With DFT (PBE), we obtain for Ti2V2AlN3 (P63mc) (under 8 GPa) an electronic density of states near the Fermi level (within about 0.4 eV) of 0.557 states/eV per atom.
Calculations on HfSiO4 (hafnium silicate) (Cmmm) with DFT (PBEsol) yield an atomic volume of 10.1 Å³/atom. In the lab, HfSiO4 (I41/amd) shows a volume of 10.73 Å³/atom (diffraction).
Calculations on Pb5S3Te2 (I4/mmm) (-0.75% biaxial strain parallel to (110)) with rev-vdW-DF2 yield an E_strain of 1.391 meV atom⁻¹ and a mean in-plane stress σ_∥ (positive = tensile) of -0.971 GPa.
With DFT (r2SCAN), we obtain for AuCu4Al5 (C2/m) (remark: doubtful: it includes the strain energy of another functional's geometry) a ΔH_f of -0.27 eV/atom.